With B3LYP, we obtain for monoclinic tungsten dioxide a formation energy from the elements of -2.09 eV atom⁻¹. As measured, it has a formation enthalpy of -570 kJ/mol (298 K). With PBE0, we obtain for B1 ytterbium arsenide a formation energy from the elements of -0.89 eV atom⁻¹. Measurements on YbAs (Fm-3m) find a formation enthalpy of -61.8 kcal/mol (NaCl structure). Calculations on nickel orthotellurate in R3, rhombohedral (at the r2SCAN+U geometry) with HSE06 yield a calculated energy band gap of 3.37 eV. When it is measured, the band gap is 2.6 eV (single crystal, optical transmittance). Calculations on copper(I) hydride in P6_3mc, hexagonal with LDA yield a formation energy from the elements of 0.02 eV atom⁻¹. Experiment gives it a formation enthalpy of 5.1 kcal/mol (298 K). Calculations on Li2MoO3(TeO3) in P2_1/c, monoclinic with BLYP yield a lattice parameter a of 5.477 angstrom, a b lattice parameter of 13.698 angstrom, a lattice parameter c of 8.599 angstrom and a crystallographic angle β of 124.22 degrees. Calculations on danburite (CaSi2B2O8) with PBE yield a static k value of 7.8. Experiment gives it a static permittivity of 6.74 (by parallel-plate capacitance, on a single crystal). With r2SCAN, we obtain for Cs2In2(Te4O10)(TeO3)2 in P-1, triclinic a lattice parameter a of 5.825 angstrom, a b lattice parameter of 7.850 angstrom, a lattice parameter c of 11.344 angstrom, an α of 79.25 degrees, a crystallographic angle β of 89.46 degrees and a γ of 70.06 degrees. Calculations on intermetallic LaNi in Cmcm, orthorhombic with B3LYP yield a formation energy from the elements of -0.46 eV atom⁻¹. Measurements on it find a formation enthalpy of -49.6 kJ/mol (298 K, high temperature calorimetry). Calculations on K2Cd(CN)4 in Fd-3m with rev-vdW-DF2 yield a lattice parameter a of 12.840 angstrom. When it is measured, a = 12.87 Å (H1_1 (spinel type), diffraction). Calculations on face-centered cubic strontium with RPBE yield a lattice parameter a of 6.156 angstrom. In the lab, Sr (Fm-3m) shows a = 6.075 Å (fcc, 99.9% pure, sublimed). With r²SCANh, we obtain for lacunar spinel AlV4S8 in F-43m, cubic a calculated energy band gap of 1.16 eV. With r²SCANh, we obtain for monoclinic CDP in P2_1/m, monoclinic a shear modulus of a randomly oriented polycrystal of 10.8 GPa, an E_iso of 28.1 GPa, an isotropic Poisson ratio ν of 0.306, a C11 of 83.2 GPa, a C12 of 12.7 GPa and a C13 of 9.9 GPa. Calculations on chalcopyrite AIS in I-42d, tetragonal with LDA yield a lattice parameter a of 5.727 angstrom and a lattice parameter c of 11.247 angstrom. Experiment gives it a = 5.88, c = 11.2 Å (chalcopyrite). With r2SCAN, we obtain for intermetallic LaV2Al20 in Fd-3m, cubic a lattice parameter a of 14.476 angstrom. In experiments on LaV2Al20 (Fd-3m), a = 14.623 Å (293 K, diffraction). With MS2, we obtain for chalcopyrite zinc germanium arsenide in I-42d, tetragonal a compression modulus of 71 GPa. Calculations on potassium fluoride in Fm-3m, cubic (r2SCAN+rVV10 optimized structure) with r2SCAN (remark: of the electrons alone, at long wavelengths) yield an index of refraction (n) of 1.40 and a birefringence magnitude of 0.000. In the lab, KF (Fm-3m) shows a refractive index of 1.361 (B1, at 578 nm).